Calculated properties

Task: estimate the GGA-PBEsol result for NbSiC2 [P-3m1].
Answer: a 3.478 Å, unit-cell edge length c 8.843 Å, D_calc 5.200 g/cc and average nearest-neighbor distance 2.011 Å

Task: estimate the rev-vdW-DF2 result for Ag2HfMoF12 [Cmmm].
Answer: a 7.249 Å, length of lattice vector b 7.268 Å, unit-cell edge length c 9.507 Å, D_calc 4.762 g/cc, average nearest-neighbor distance 1.972 Å and d_min(Ag–first shell) 2.264 Å

Q: What does GGA-PBEsol give for MgTiNi2Bi2 [R3m] (-1% biaxial strain in the (0001) plane)?
A: The a is 4.250 Å, the unit-cell edge length c is 21.31 Å, the D_calc is 9.081 g/cc, the average nearest-neighbor distance is 2.576 Å, the d_min(Mg–first shell) is 2.646 Å and the longest Mg–neighbour distance in the first coordination sphere is 3.031 Å.

Task: estimate the GGA-PBEsol result for BaAlGeH [P3m1] (-2.25% axial strain in the [0001] direction).
Answer: a 4.345 Å, unit-cell edge length c 4.975 Å, D_calc 4.858 g/cc, average nearest-neighbor distance 2.148 Å, d_min(Al–first shell) 1.740 Å and longest Al–neighbour distance in the first coordination sphere 1.740 Å
Experiment gives unstrained BaAlGeH (P3m1) a = 4.345, c = 5.216 Å (300 K, diffraction).

Q: What does r²SCAN give for Nb2O5 [Pbam] (+1% axial strain in the [010] direction)?
A: The a is 5.404 Å, the length of lattice vector b is 12.49 Å, the unit-cell edge length c is 3.546 Å, the D_calc is 3.689 g/cc, the average nearest-neighbor distance is 1.847 Å and the d_min(Nb–first shell) is 1.793 Å.
In the lab, unstrained Nb2O5 (monoclinic) shows a density of 4.6 g/cm³.

Task: estimate the GGA-PBEsol result for MgPbZr2S6 [Pmm2] ((100) biaxial strain, ε = -1%) (remark: doubtful: the cells may differ in a second way, such as a distortion that only some of them made, so their differences needn't come from the stated change).
Answer: a 4.369 Å, D_calc 3.754 g/cc, average nearest-neighbor distance 2.422 Å, d_min(Zr–first shell) 2.316 Å, longest Zr–neighbour distance in the first coordination sphere 2.655 Å and strain perpendicular to the (100) plane 0.993 %

Task: estimate the GGA-PBEsol result for a sheet of TlGaS2.
Answer: a 3.732 Å, average nearest-neighbor distance 2.464 Å, separation of the outermost nuclei along the surface normal 4.980 Å, d_min(S–first shell) 2.381 Å and longest S–neighbour distance in the first coordination sphere 2.547 Å

Q: What does GGA-PBE give for a nanosheet of BiSb3S3Te3?
A: The a is 4.143 Å, the length of lattice vector b is 7.172 Å, the average nearest-neighbor distance is 2.853 Å, the separation of the outermost nuclei along the surface normal is 7.181 Å, the d_min(Bi–first shell) is 2.843 Å and the longest Bi–neighbour distance in the first coordination sphere is 3.147 Å.